First-principles data

formula; space group; case; functional; remark; result; lab value
NbMo2CN2; P3m1; -; PBEsol; -; computed band gap 0.0 eV; -
GaSrGeH; P3m1; (0001) in-plane biaxial strain of +0.5%; PBEsol; -; volume per atom 19 Å³ per atom; -
MgO; Fm-3m; +4.5% shear strain between [001] and [110]; PBEsol on HSE06 bands with spin–orbit coupling; -; μn (directional avg., T = 300 K) 298.0 cm²/(V s); unstrained MgO (Fm-3m): electron mobility = 10 cm²/(V s)
cubic lithium sulfide; -; -; PBEsol; -; "hole effective mass mh* harmonically averaged over directions 0.698 mₑ; arithmetic mean of the Voigt and Reuss shear moduli 33.62 GPa; Young's modulus (Voigt–Reuss–Hill average) 79.65 GPa; elastic stiffness constant C11 85.82 GPa; elastic stiffness constant C12 20.19 GPa"; -
Zn2MgSe3; I-4m2; -; PBEsol; without LO-TO splitting; highest Γ-point phonon frequency 320 cm⁻¹; -
Li2AgAu; Fm-3m; -; vdW-DF-cx; -; "density of states within about 0.2 eV of the Fermi energy 0.261 states/eV per atom; Fermi-surface average of vF 10.01 10⁵ m/s; arithmetic mean of the Voigt and Reuss shear moduli 22.93 GPa; Young's modulus (Voigt–Reuss–Hill average) 60.74 GPa; elastic stiffness constant C11 69.57 GPa; elastic stiffness constant C12 51.58 GPa"; -
antifluorite potassium telluride; -; (001) in-plane biaxial strain of -2%; PBEsol; -; "longitudinal sound velocity vl (polycrystalline) 3.091 km s⁻¹; aggregate shear-wave velocity VS 1.621 km s⁻¹; Debye temperature from elastic constants 154.2 K"; -
wurtzite boron phosphide; -; -; PBE; -; electron effective mass 0.35 mₑ; BP (zincblende, F-43m): electron mass = 0.67 m_e (300 K)
SnSi3; P-4m2; -; PBEsol; -; compression modulus 76 GPa; -
NbIr2Al; P4/mmm; -; PET-OMAD-S (machine-learned potential); without LO-TO splitting; highest Γ-point phonon frequency 359 cm⁻¹; -
rock-salt ScAs; Fm-3m; -; r2SCAN; -; volume per atom 21 Å³ per atom; volume = 20.39 Å³/atom (diffraction)
WTa2N3; P-6; using the Ta2NbN3 cell parameters; r2SCAN; -; c-axis resistivity scaling figure of merit (ρ0λ) 18.29 10⁻¹⁶ Ω m²; -
SnCuSc; F-43m; -; PBEsol; -; "density of states within about 0.2 eV of the Fermi energy 0.172 states/eV per atom; Fermi-surface average of vF 3.930 10⁵ m/s; arithmetic mean of the Voigt and Reuss shear moduli 58.13 GPa; Young's modulus (Voigt–Reuss–Hill average) 144.8 GPa; elastic stiffness constant C11 169.8 GPa; elastic stiffness constant C12 57.49 GPa"; -
hexagonal close-packed magnesium; -; -; PBEsol; -; "D_calc 1.794 g cm⁻³; average distance from each atom to its closest neighbor 3.149 Å; length of lattice vector a 3.189 Å; c lattice constant 5.109 Å; average nearest-neighbor distance at the 12-coordinate Mg site 3.169 Å"; density = 1.74 g/cm³ (HCP, 298 K), a = 3.209, c = 5.213 Å (hcp, 293 K)
AlB2-type niobium diboride; -; -; r2SCAN; -; "length of lattice vector a 3.102 Å; c lattice constant 3.323 Å; D_calc 6.867 g cm⁻³; average distance from each atom to its closest neighbor 2.008 Å"; a = 3.107, c = 3.282 Å (C32), density = 6.98 g/cm³ (hexagonal)
ordered Cd0.5Mg0.5S; P3m1; -; PBEsol on HSE06 bands with spin–orbit coupling; -; "μn (directional avg., T = 300 K) 252.4 cm²/(V s); μe,ab (300 K) 266.5 cm²/(V s); electron mobility μe in the c direction at 300 K 224.1 cm²/(V s); Tr(μh)/3 at T = 300 K 17.34 cm²/(V s); hole mobility perpendicular to the c axis at 300 K 22.48 cm²/(V s); hole mobility parallel to c at T = 300 K 7.042 cm²/(V s)"; -
CsN2; I4/mmm; -; r2SCAN; -; "basal-plane resistivity scaling figure of merit (ρ0λ) 25.25 10⁻¹⁶ Ω m²; c-axis resistivity scaling figure of merit (ρ0λ) 12.34 10⁻¹⁶ Ω m²"; -
tetragonal yttrium dicarbide; -; -2% strain applied along the [001] axis; PW91; -; volume per atom 14 Å³ per atom; unstrained YC2 (I4/mmm): volume = 13.95 Å³/atom (diffraction)
rutile tin dioxide; P42/mnm; under 8 GPa pressure; revPBE+D3; -; hole effective mass mh* harmonically averaged over directions 1.475 mₑ; -
rutile germanium dioxide; -; (001) in-plane biaxial strain of -1.5%; rigid-ion Morse (force field); -; "energy difference ΔE with respect to the unstrained lattice 6.967 meV atom⁻¹; average in-plane stress (tensile positive) -8.164 GPa"; -
ordered Mg0.75Zn0.25O; Pm-3m; -; LDA (VWN); -; electron effective mass 0.28 mₑ; -
D022 tantalum trialuminide; -; (110) in-plane biaxial strain of -2.4%; PBEsol; without LO-TO splitting; highest Γ-point phonon frequency 405 cm⁻¹; -
ordered Ge0.5Si0.5O2; Cmmm; -; r2SCAN; -; volume per atom 9 Å³ per atom; -
Al2InN3; I-4m2; (001) in-plane biaxial strain of -1.5%; optB88-vdW; -; "energy difference ΔE with respect to the unstrained lattice 3.959 meV atom⁻¹; average in-plane stress (tensile positive) -3.464 GPa"; -